DFT results

| formula | space group | observed | theory | result |
|---|---|---|---|---|
| Ba2Ag4HgAl5 | Amm2, orthorhombic | - | r2SCAN meta-GGA | bulk modulus 61 GPa |
| Ag2TeS3 | P63cm | Ag2TeS3 (Cc): volume 22.90 Å³/atom (diffraction) | r2SCAN+rVV10 | volume 21.4 Å³/atom |
| Hg2CdS3 | C2, monoclinic | - | DD-RSH-CAM with spin-orbit coupling | theoretical excess of the least direct gap over the band gap by DD-RSH-CAM 0.03 eV |
| Rb2Tl8S5 | I422, tetragonal | - | DFT (PBEsol) | theoretical least direct gap 0.23 eV |
| Pb2MgCdO6 | R3 | - | AFQMC on cohesion (with the RPA's size correction) | cohesive energy by AFQMC 4.11 eV per atom; share of the cohesive energy that comes from correlation 53 % |
| kaolinite (Al2Si2O5(OH)4) | - | formation enthalpy -4122.2 kJ/mol (kaolinite, 298 K) | r2SCAN+D4 | energy of formation -2.45 eV/atom |
| HgZnGeS4 | Pc, monoclinic | - | HSE06 hybrid DFT | theoretical band gap 2.74 eV |
| ordered ZrI1.5Br1.5 | P-62m, hexagonal | - | r2SCAN+D4 | volume 36.7 Å³/atom |
| Lu7Pd2Te2 | Imm2, orthorhombic | - | r2SCAN meta-GGA | density 10.05 g/cm³; energy above competing phases -12 meV/atom; cohesive energy 4.79 eV/atom; states at Fermi level 0.77 per eV per atom |
| Na3AuS2 | R-3c | volume 23.31 Å³/atom (diffraction) | DFT (PBE) | volume 24.0 Å³/atom |
| AlVSi2O8 | C2 | - | r2SCAN+U | net moment 0.00 μB/atom |
| cesium indium pyrophosphate | P312, trigonal | - | r2SCAN meta-GGA | density 4.27 g/cm³; energy above competing phases 98 meV/atom; cohesive energy 5.00 eV/atom |
| Ba2AuN | P63/mmc, hexagonal | - | HSE06 hybrid DFT | theoretical band gap 1.09 eV |
| Mg2Al2SbN5 | P1, triclinic | - | r2SCAN+rVV10 | density 4.05 g/cm³; energy above competing phases 31 meV/atom; cohesive energy 4.79 eV/atom |
| Na2CaO2 | C2/c, monoclinic | - | r2SCAN meta-GGA | volume 15.6 Å³/atom |
| Mn2Se3 | R-3m, rhombohedral | - | r2SCAN meta-GGA | net moment 1.60 μB/atom |
| matlockite-type samarium oxychloride | - | formation enthalpy -994.9 kJ/mol (powder, average of published experimental values) | r2SCAN meta-GGA | energy of formation -3.42 eV/atom |
| Zr2CuAl5 | I4/mmm | - | DFT (PBE) | net moment 0.00 μB/atom |
| LaAuO3 | Pbcm, orthorhombic | - | an optimally tuned hybrid with spin-orbit coupling | theoretical band gap 3.76 eV |
| PbSc2O4 | Pmmn, orthorhombic | - | r2SCAN+rVV10 | volume 14.6 Å³/atom |
| Ac2BiO3Br3 | C2/m, monoclinic | - | r2SCAN meta-GGA | net moment 0.00 μB/atom |
| LiGe | P42/mmc | LiGe (I41/a): density 3.75 g/cm³ | r2SCAN meta-GGA | density 4.22 g/cm³; energy above competing phases 88 meV/atom; cohesive energy 2.94 eV/atom; states at Fermi level 0.33 per eV per atom |
| Cs2CeF6 | Fm-3m | - | DFT (PBE) | density 3.79 g/cm³; energy above competing phases 28 meV/atom; cohesive energy 4.75 eV/atom |
| DyRhP | P-6m2, hexagonal | - | r2SCAN meta-GGA | density 8.91 g/cm³; energy above competing phases 40 meV/atom; states at Fermi level 0.52 per eV per atom |